DFT results

When the (110) face of RuSc2Zn2 in I4/mmm (film 6.8 angstroms in thickness) is calculated with DFT (PBEsol), the WF is 4.15 eV. We ran DFT (r2SCAN) on a neutral missing Si atom (v_Si) in Pd2SiY in P63/mmc (supercell size: 32 atoms, reference: pure elements) and found that its ΔEf is 2.39 eV. We ran r²SCAN+D4+SOC on the (10-10) face of Br2CsI in R-3m (film 3.7 angstroms in thickness) (remark: doubtful: a label or description may not fit the structure that was computed) and found that its valence band maximum below the vacuum level is 6.48 eV. We ran DFT (r2SCAN) on the (010) surface of Ca6Pd5Ag in Cmmm (22.3 Å film) and found that its E_surf is 0.78 J/m2. When a neutral In antisite on the Zr site (In_Zr) (8-fold site) in In3Zr5 in P63/mcm (supercell of 32 atoms, under zirconium-rich conditions) is calculated with rMS-RPBEl (remark: doubtful: it includes the strain energy of another functional's geometry), the ΔEf is 1.48 eV. We ran revTPSS on a neutral In antisite on the Ga site (In_Ga) (site 1 of 2) in AlAs4Ga2In in Pm (supercell size: 32 atoms, reference: pure elements) (remark: doubtful: it includes the strain energy of another functional's geometry) and found that its ΔEf is 0.35 eV. When Se8Sn3Zr in P2/m is calculated with HSE06+D3, the theoretical direct gap Eg,dir is 1.286 eV. We ran DFT (r2SCAN) on a Si-on-In substitution (Si_In) in C2InSSc4 in P-6m2 (substitution level 1/4) and found that its substitution energy E_sub is 0.51 eV. We ran r²SCAN+rVV10 on the (110) face of Cr2TaW in Fm-3m (film 6.4 angstroms in thickness) and found that its E_surf is 3.74 J/m2. When a sheet of I3Pu in Cmcm (2 layers thick) is calculated with HSE06+D3(BJ), the maximum local spin moment is 4.918 Bohr magnetons. When a neutral Zn vacancy in Zn6InGa8 in R-3 (30-atom cell) is calculated with DFT (PBEsol), the N(E) within ~0.4 eV of EF is 0.349 states/eV per atom. We ran DFT (r2SCAN) on Al3Hf3Pd2 in P-62m and found that its N(E) within ~0.4 eV of EF is 0.517 states/eV per atom. When S2Zr in P21/m is calculated with optB88-vdW (remark: doubtful: it includes the strain energy of another functional's geometry), the formation energy per atom is -1.85 eV/atom. When S2Zr (P-3m1) is measured, the formation enthalpy is -573 kJ/mol (powder, assessed value from the OECD NEA thermochemical review). When a neutral missing Ti atom (v_Ti) (site 1 of 2) in O8Ti3Zn2 in C2/m (supercell of 26 atoms) is calculated with DFT (r2SCAN) (remark: doubtful: the cell, or its vacuum, may be too small for this result), the mean radial shift ⟨Δr⟩ of the defect's first neighbours (negative if inward) is 0.279 angstrom and the largest atomic shift in the host crystal is 0.449 angstrom. When a Zn-on-Hf substitution (Zn_Hf) in HfS3 in P21/m (substitution level 1/12) is calculated with OFR2 (remark: doubtful: it includes the strain energy of another functional's geometry), the substitution energy E_sub is 5.60 eV. When a (110) film of CaPd5Sc4 (thickness ≈ 9 Å, indices referred to the ordered cell, Ba substituted for the outermost Ca) is calculated with HSE12s, the N(E) within ~0.2 eV of EF is 0.552 states/eV per atom.